First-principles data

La2LuGe2 [P4/mbm] by r2SCAN meta-GGA → average volume per atom 27 Å^3/atom
NiFeF6 [P-1] by r2SCAN+U → average volume per atom 12 Å^3/atom
monoclinic ordered Na0.5Li0.5N3 [C2/m] by r2SCAN meta-GGA → average volume per atom 12 Å^3/atom
BiVO4 [P21/m], no spin by DFT (PBE) → average volume per atom 14 Å^3/atom [measured: BiVO4 (Pbcn): volume = 13.51 Å³/atom (diffraction)]
LaCu2As2 [I4/mmm] by r2SCAN meta-GGA → average volume per atom 19 Å^3/atom
triclinic K4CuF6 [P-1] by r2SCAN meta-GGA → average volume per atom 17 Å^3/atom
YHfN2F [Pna21] by r2SCAN meta-GGA → average volume per atom 14 Å^3/atom
tetragonal TbAgTe2 [P-42_1m] by r2SCAN+rVV10 → average volume per atom 29 Å^3/atom
hexagonal TaCo2B3 [P6/mmm] by r2SCAN meta-GGA → average volume per atom 9 Å^3/atom
Ti2MoB4 [Pmm2] by r2SCAN meta-GGA → average volume per atom 10 Å^3/atom
orthorhombic ZnMn3F8 [C222] by r2SCAN+U+rVV10 → average volume per atom 14 Å^3/atom
tetragonal Li2GdAlS4 [I-42m] by r2SCAN meta-GGA → average volume per atom 19 Å^3/atom
tetragonal BaCdCl4 [I4_1/a] by r2SCAN+rVV10 → average volume per atom 29 Å^3/atom
orthorhombic SmAgB4O8 [P2_12_12] by r2SCAN meta-GGA → average volume per atom 11 Å^3/atom
tetragonal LiN [I-4m2] by r2SCAN meta-GGA → average volume per atom 10 Å^3/atom
monoclinic PbLu2F8 [Cm] by HSE06 hybrid DFT → average volume per atom 13 Å^3/atom